When MgZn3S3Se (Amm2, #38) (-1% biaxial strain in the (001) plane) is calculated with PBEsol0, the calculated band gap is 3.69 eV. When Zn3S2Te (P3m1, #156) (-1% biaxial strain in the (0001) plane) is calculated with PBEsol0, the calculated band gap is 1.80 eV. We ran HSEsol on TiCrMo (Imma, #74) and found that its calculated band gap is 0.00 eV. We ran CAM-B3LYP on beta-BeO (+2% biaxial strain in the (110) plane) and found that its calculated band gap is 12.21 eV. Experimentally, unstrained BeO (wurtzite, P63mc) has a band gap of 10.6 eV. We ran HSE06 hybrid DFT on Mg2Hg2S2SeTe (Cm, #8) and found that its calculated band gap is 0.91 eV. When Cu2ZnSiSSe3 (Cm, #8) (-0.8% biaxial strain in the (001) plane) is calculated with HSE06 hybrid DFT, the calculated band gap is 1.84 eV. We ran SOGGA on ZnSc2Zr (P4/mmm, #123) and found that its calculated band gap is 0.00 eV. We ran HSE06 hybrid DFT on Ti2MoB2 (P4/mbm, #127) and found that its calculated band gap is 0.00 eV. When Nb2GaSb3 (P-4m2, #115) is calculated with OFR2, the calculated band gap is 0.00 eV. We ran GW (G₀W₀@r²SCAN) on Ba2AuO2F (R-3m) (on the lattice of Ba2AgO2F) and found that its calculated band gap is 3.86 eV. When TaCuAl4 (P4/mmm, #123) is calculated with r²SCAN+SOC, the calculated band gap is 0.00 eV. We ran optB88-vdW on GeZr4S3Se7 (P3m1, #156) (on the lattice of HfZr4S3Se7) (remark: doubtful: the gap is so narrow that the bands may be crossed or inverted) and found that its calculated band gap is 0.03 eV. When Zn3Al (I4/mmm) is calculated with HSEsol, the calculated band gap is 0.00 eV. When CaMgZn2In (I-4m2, #119) is calculated with HSE03, the calculated band gap is 0.00 eV. We ran r2SCAN meta-GGA on ZrN (P-62m, #189) (+2.4% biaxial strain in the (0001) plane) and found that its calculated band gap is 0.00 eV. Measurements on unstrained ZrN (phase not stated) find a band gap of 0 eV (metallic, no gap). When VNO2F6 (Cmmm, #65) (at 1 GPa) is calculated with DSH, the calculated band gap is 8.11 eV.